{"compound": "Si₂BGe", "space_group": "No. 12", "method": "LAK", "remark": "doubtful: it includes the strain energy of another functional's geometry", "formation enthalpy [eV atom⁻¹]": 1.0}
{"compound": "GaAl4As2Sb3", "space_group": "I-4m2", "system": "-1.5% biaxial strain in the (001) plane", "method": "r²SCAN", "conduction-band effective mass [m0]": 0.20}
{"compound": "CuNiBa₂As₂", "space_group": "No. 187", "method": "LDA", "density of electronic states g(E) within roughly 0.2 eV on either side of the Fermi level [states/eV per atom]": 0.521}
{"compound": "InCu₃Au₄", "space_group": "No. 139", "system": "uniaxial [100] strain of +2.4%", "method": "PBEsol", "density of electronic states g(E) within roughly 0.2 eV on either side of the Fermi level [states/eV per atom]": 0.332, "uniaxial normal stress (compression negative) [GPa]": 0.572}
{"compound": "Hf2TiPd2Ni2Sb4", "space_group": "Pm", "system": "at 8 GPa", "method": "r²SCAN", "density of electronic states g(E) within roughly 0.4 eV on either side of the Fermi level [states/eV per atom]": 0.350}
{"compound": "Cd₂PbSSe₂", "space_group": "No. 8", "method": "SCAN", "remark": "doubtful", "directionally averaged hole effective mass (harmonic mean) [m0]": 0.970}
{"compound": "Ga₄Cu₂VZr", "space_group": "No. 99", "system": "uniaxial [100] strain of +1.5%", "method": "PBEsol", "density of electronic states g(E) within roughly 0.2 eV on either side of the Fermi level [states/eV per atom]": 0.537, "E_strained − E_unstrained [meV atom⁻¹]": 1.570, "uniaxial normal stress (compression negative) [GPa]": 2.248}
{"compound": "InGa3N2As2", "space_group": "P3m1", "method": "r²SCAN", "density of electronic states g(E) within roughly 0.2 eV on either side of the Fermi level [states/eV per atom]": 0.065}
{"compound": "C₂₀H₈Cl₄N₂", "space_group": "No. 14", "method": "rVV10", "wavenumber of the lowest-lying optical phonon at the Brillouin zone centre (negative if imaginary) [cm-1]": 27.76}
{"compound": "OsLaRa₂O₆", "space_group": "No. 225", "method": "r2SCAN+rVV10", "largest local magnetic moment (spin contribution) [μB]": 2.139, "median of the optical transition energies [eV]": 7.526}
{"compound": "In₅Hf₄Zn", "space_group": "No. 123", "method": "vdW-DF3-opt2", "theoretical electronic band gap [eV]": 0.0}
{"compound": "silicon tetrahydride", "space_group": "No. 217", "method": "HSE06+D3", "ρ_calc [g/cc]": 0.758, "nearest-neighbor distance averaged over all atoms [angstrom]": 1.481, "average first-shell bond length around the H site [angstrom]": 1.481}
{"compound": "niobium tetratelluride", "space_group": "No. 124", "system": "biaxial ε∥ = +0.75%, (100) plane", "method": "MACE-MPA-0 (machine-learned potential)", "volume [A^3/atom]": 30, "measured": "unstrained NbTe4 (P4/mcc): volume 27.67 Å³/atom (diffraction)"}
{"compound": "ordered Zr₀.₇₅Ti₀.₂₅Te₂", "space_group": "No. 166", "system": "under 1 GPa pressure", "method": "r2SCAN+D3(BJ)", "volume [A^3/atom]": 30}
{"compound": "Mn₂SiSe₄", "space_group": "No. 121", "method": "PBEsol+SOC", "remark": "doubtful", "directionally averaged hole effective mass (harmonic mean) [m0]": 1.905}
{"compound": "UNi2In", "space_group": "Fm-3m", "method": "MS0", "density of electronic states g(E) within roughly 0.2 eV on either side of the Fermi level [states/eV per atom]": 1.370, "mean Fermi speed [10⁵ m/s]": 2.062}
{"compound": "Zr3Ni4Ge2Si2", "space_group": "Immm", "system": "+2% biaxial strain in the (010) plane", "method": "r²SCAN", "maximum first-shell Si–neighbour separation r_max [angstrom]": 2.381, "εzz (z normal to the (010) plane) [%]": -1.381}
{"compound": "AlGa₃PSb₃", "space_group": "No. 25", "method": "r2SCAN+SOC", "volume [A^3/atom]": 27}
{"compound": "Sb2SSe2", "space_group": "C2/m", "system": "at 0.5 GPa", "method": "r2SCAN+D3(BJ)", "remark": "doubtful", "directionally averaged hole effective mass (harmonic mean) [m0]": 0.418}
{"compound": "RuGdGe₂", "space_group": "No. 11", "method": "PBEsol", "net magnetization [μB per atom]": 1.7}
{"compound": "Al₂AuCuS₄", "space_group": "No. 82", "system": "under 2 GPa pressure", "method": "PBE0", "theoretical smallest direct gap [eV]": 3.338}
{"compound": "W5MoN6", "space_group": "P3m1", "method": "SCAN", "density of electronic states g(E) within roughly 0.4 eV on either side of the Fermi level [states/eV per atom]": 0.645}
{"compound": "Hf₄MgN₅", "space_group": "No. 87", "system": "uniaxial [001] strain of +1.5%", "method": "MACE-MPA-0 (machine-learned potential)", "volume [A^3/atom]": 11}
{"compound": "sodium metathioantimonite", "space_group": "No. 12", "system": "biaxial ε∥ = +3%, (001) plane", "method": "r²SCAN", "maximum first-shell Sb–neighbour separation r_max [angstrom]": 3.030, "εzz (z normal to the (001) plane) [%]": -1.281}